With WC, we obtain for SrPtZn (P-6m2, no. 187) a volume of 22.9 Å³/atom.

Calculations on rock salt ScS (Fm-3m, no. 225) with DFT (PBEsol) yield a volume of 17.1 Å³/atom. In the lab, it shows a volume of 17.23 Å³/atom (diffraction).